Simulation summary

* Sc2CrS4 (space group I4_1/amd, No. 141): r2SCAN elastic shear modulus 26 GPa, tensile modulus 68 GPa
* YAg3PdO4 (space group P1): r2SCAN maximum atomic magnetic moment μ_max 1.09 μB, magnetization 0.00 T, spin polarization ratio at the Fermi energy (absolute value) 0.00 %, energy of the lowest non-ferromagnetic order relative to the ferromagnetic state -8 meV per magnetic atom
* NiZrSnO6 (space group P321, No. 150): r²SCAN+U+rVV10 average volume per atom 11.0 Å³ per atom
* Ga8C (space group C2, No. 5): r2SCAN magnetic moment per atom 0.00 Bohr magnetons per atom
* BeB2O4 (space group Pc, No. 7): r2SCAN E_form -2.67 eV per atom
* BaAl2O3(TeO3) (space group P-1, No. 2): r2SCAN ρ 5.02 g cm⁻³, energy relative to competing phases 68 meV/atom, E_coh per atom 5.49 eV per atom
* orthorhombic gadolinium nickelate: r2SCAN (remark: the magnetic order is undecided) maximum atomic magnetic moment μ_max 6.86 μB, magnetization 1.74 T, spin polarization ratio at the Fermi energy (absolute value) 100 %, energy of the lowest non-ferromagnetic order relative to the ferromagnetic state 1 meV per magnetic atom [experiment: saturation moment per atom 1.5 μB (powder, in a saturating field, 2 K, magnetization to 14 T)]
* NbV5In2 (space group P-4m2, No. 115): r2SCAN bulk elastic modulus 117 GPa
* pentavanadium trisilicide (space group C2/m, No. 12): r2SCAN (remark: the magnetic order is undecided) maximum atomic magnetic moment μ_max 0.60 μB, magnetization 0.00 T, spin polarization ratio at the Fermi energy (absolute value) 0.00 %, energy of the lowest non-ferromagnetic order relative to the ferromagnetic state -3 meV per magnetic atom
* Sr2SnC3 (space group P-1, No. 2): r²SCAN+rVV10 ρ 4.02 g cm⁻³, energy relative to competing phases -10 meV/atom, E_coh per atom 5.48 eV per atom, N(EF) 0.15 per eV per atom
* Tl2Sn2TaO5 (space group P2_1/c, No. 14): r2SCAN E_form -1.77 eV per atom
* BaZn4O5 (space group Pca2_1, No. 29): r2SCAN E_form -1.85 eV per atom
* AlV14N15 (space group R3m, No. 160): r2SCAN average volume per atom 8.5 Å³ per atom
* Cr2IrSe5 (space group Pnma): r²SCAN+rVV10 (remark: the magnetic order is undecided) maximum atomic magnetic moment μ_max 2.97 μB, magnetization 0.00 T, spin polarization ratio at the Fermi energy (absolute value) 0.00 %, energy of the lowest non-ferromagnetic order relative to the ferromagnetic state -2 meV per magnetic atom
* Sc4MoN4 (space group I4/mmm): r2SCAN maximum atomic magnetic moment μ_max 0.32 μB, magnetization 0.00 T, spin polarization ratio at the Fermi energy (absolute value) 0.00 %, energy of the lowest non-ferromagnetic order relative to the ferromagnetic state -5 meV per magnetic atom
* TaCo3B2 (space group P2_1/m, No. 11): r2SCAN E_form -0.31 eV per atom